First-principles data

monoclinic Fe3Sn4 in C2/m, #12 | r²SCAN | atomic volume: 19.1 A^3/atom
monoclinic As2SeTe2 in C2/m, #12 | r2SCAN+D4 | shear modulus: 15 GPa | Young modulus: 37 GPa
tetragonal SnVZr in I4/mmm, #139, (001) surface | r²SCAN | surface formation energy: 1.30 J m⁻²
monoclinic CdCu2S3SeSi in Cm, #8 | r²SCAN | D_calc: 4.63 g/cc | energy relative to competing phases: 14 meV/atom | cohesive energy per atom: 3.70 eV/atom
tetragonal ordered GeTe0.8Se0.2 in I4/mmm, #139 | r2SCAN+rVV10 | net spin moment: 0.00 μB/atom
tetragonal Au2BaS2 in I4_1/amd, #141, (105) surface | r2SCAN+rVV10 | surface formation energy: 0.64 J m⁻²
tetragonal B4Fe4Pr in P4_2/n, #86, (110) surface | r²SCAN | surface formation energy: 2.07 J m⁻²
monoclinic Ag2O3Te in P2_1/c, #14 | HSEsol | atomic volume: 15.0 A^3/atom [experiment: volume 15.13 Å³/atom (diffraction)]
monoclinic HgMoO4 in C2/c, #15, (111) surface | r²SCAN | ionization potential: 7.69 eV
Y2Be2SiO7 in P-421m, (100) surface | r²SCAN | surface formation energy: 1.43 J m⁻²
monoclinic TaTe6V2 in C2/m, #12 | r2SCAN+rVV10 | atomic volume: 26.3 A^3/atom
orthorhombic FeGe2Mn3 in Ibam, #72 | r2SCAN+rVV10 | net spin moment: 0.00 μB/atom